Calculated properties

Compound & Symmetry & System & Theory & Remark & Result & observed \\
\hline
orthorhombic TaNb5 & Cmmm & - & DFT-LDA & - & electronic density of states near the Fermi level (within about 0.2 eV) 1.491 states/eV per atom & - \\
hexagonal Be2Ti & P6/mmm & - & r2SCAN meta-GGA & - & electronic density of states near the Fermi level (within about 0.2 eV) 0.597 states/eV per atom; average vF 4.132 10⁵ m/s; Drude ħω_p (rms average over x, y and z) 4.935 eV; intraband plasma frequency ωp (E ∥ ab) 4.690 eV; unscreened plasma frequency along c 5.393 eV; (ρλ)_avg over directions 8.825 10⁻¹⁶ Ω m² & - \\
CuAl7 & Pmmm & on the lattice of AgAl7 & HSE12s & - & electronic density of states near the Fermi level (within about 0.2 eV) 0.317 states/eV per atom & - \\
tetragonal Sc2PdAu3 & P4mm & - & r2SCAN meta-GGA & - & electronic density of states near the Fermi level (within about 0.2 eV) 0.442 states/eV per atom & - \\
LaNi2As2 & I4/mmm & -1.5% biaxial strain in the (001) plane & WC & - & electronic density of states near the Fermi level (within about 0.2 eV) 0.589 states/eV per atom & - \\
cubic Be5Pd & F-43m & - & OFR2 & - & electronic density of states near the Fermi level (within about 0.2 eV) 0.147 states/eV per atom & - \\
rhombohedral Ga2In2AsSb3 & R3m & - & r2SCAN meta-GGA & - & electronic density of states near the Fermi level (within about 0.2 eV) 0.054 states/eV per atom & - \\
hexagonal Zr2NS & P63/mmc & using the Zr2CS cell parameters & r2SCAN meta-GGA & - & electronic density of states near the Fermi level (within about 0.2 eV) 0.407 states/eV per atom & - \\
cubic Mn3Pt & Pm-3m & biaxially strained by +1% in the (110) plane & PBEsol+SOC & doubtful & electronic density of states near the Fermi level (within about 0.2 eV) 1.264 states/eV per atom; maximum spin magnetic moment on a single atom 0.662 μ_B; magnitude of the largest atomic orbital magnetic moment 0.036 μ_B & Mn3Pt (Pm-3m): ordered moment = 3 μB (for Mn, give or take 0.3, at 77 K, by neutron diffraction, on a powder) \\
monoclinic Au2AgSn & Pm & - & HSEsol & - & electronic density of states near the Fermi level (within about 0.2 eV) 0.279 states/eV per atom; average vF 10.40 10⁵ m/s & - \\
Sc3Ru2Tl & P4/mmm & - & PBEsol+SOC & - & electronic density of states near the Fermi level (within about 0.2 eV) 0.481 states/eV per atom & - \\
tetragonal Au5InGe & P4/mmm & - & WC & - & electronic density of states near the Fermi level (within about 0.2 eV) 0.336 states/eV per atom & - \\
full-Heusler FeCo2Ga & - & -0.75% strain applied along the [111] axis & r2SCAN meta-GGA & - & electronic density of states near the Fermi level (within about 0.2 eV) 0.388 states/eV per atom; average vF 4.989 10⁵ m/s; near-EF spin polarization -5.25 %; maximum spin magnetic moment on a single atom 2.958 μ_B; total energy per atom referenced to zero strain 0.701 meV per atom; stress along the uniaxial loading direction (positive for tension) -2.794 GPa & - \\
B2 VRu & - & biaxially strained by +1.5% in the (110) plane & HSE06 hybrid DFT & - & electronic density of states near the Fermi level (within about 0.2 eV) 1.147 states/eV per atom; average vF 4.062 10⁵ m/s; total energy per atom referenced to zero strain 3.311 meV per atom; half-trace of the in-plane stress tensor (compression negative) 3.837 GPa & - \\
orthorhombic Nb2Cu & Fmmm & - & optB88-vdW & - & electronic density of states near the Fermi level (within about 0.2 eV) 0.657 states/eV per atom; average vF 4.964 10⁵ m/s & - \\
tetragonal BaMgSi & P4/nmm & - & vdW-DF3-opt1 & - & electronic density of states near the Fermi level (within about 0.2 eV) 0.117 states/eV per atom & - \\
trigonal Zr2SSe2Te & P3m1 & - & HSE06+D3(BJ) & - & electronic density of states near the Fermi level (within about 0.2 eV) 0.110 states/eV per atom & - \\
monoclinic La4Al4SeS & C2/m & - & SG4 & - & electronic density of states near the Fermi level (within about 0.2 eV) 0.386 states/eV per atom & - \\
hexagonal AlB2 & P6/mmm & +1% strain along the [0001] axis, no transverse cell relaxation & DFT-LDA & - & electronic density of states near the Fermi level (within about 0.2 eV) 0.124 states/eV per atom; total energy per atom referenced to zero strain 1.292 meV per atom; stress along the uniaxial loading direction (positive for tension) 4.733 GPa & - \\
rhombohedral CoPdNi2 & R3m & - & DFT (PBEsol) & - & electronic density of states near the Fermi level (within about 0.2 eV) 1.252 states/eV per atom; average vF 2.790 10⁵ m/s; near-EF spin polarization -70.77 %; G_VRH 90.10 GPa; VRH Young's modulus 237.7 GPa; elastic tensor component C11 356.1 GPa & - \\
monoclinic Mo2ReSSe5 & Cm & - & rVV10 & - & electronic density of states near the Fermi level (within about 0.2 eV) 0.536 states/eV per atom; G_VRH 26.31 GPa; VRH Young's modulus 66.83 GPa; polycrystalline Poisson's ratio ν (Hill average) 0.270 & - \\
tetragonal ZrCuAg & I4mm & using the ZrPdAg cell parameters & DFT (PBEsol) & - & electronic density of states near the Fermi level (within about 0.2 eV) 0.539 states/eV per atom; average vF 2.223 10⁵ m/s; Drude ħω_p (rms average over x, y and z) 2.017 eV; (ρλ)_avg over directions 33.75 10⁻¹⁶ Ω m²; (ρλ)_ab 25.82 10⁻¹⁶ Ω m²; ρλ product along [001] 87.44 10⁻¹⁶ Ω m² & - \\
L12 Ni3Sn & - & +1.6% strain applied along the [001] axis & r2SCAN+SOC & - & electronic density of states near the Fermi level (within about 0.2 eV) 0.666 states/eV per atom; average vF 1.495 10⁵ m/s; total energy per atom referenced to zero strain 1.723 meV per atom; stress along the uniaxial loading direction (positive for tension) 2.834 GPa & - \\
hexagonal Ca2Hg2SiGe & P-6m2 & - & r2SCAN meta-GGA & - & electronic density of states near the Fermi level (within about 0.2 eV) 0.215 states/eV per atom; G_VRH 32.35 GPa; VRH Young's modulus 80.71 GPa; elastic tensor component C11 130.9 GPa; elastic tensor component C12 52.44 GPa; elastic tensor component C13 25.80 GPa & - \\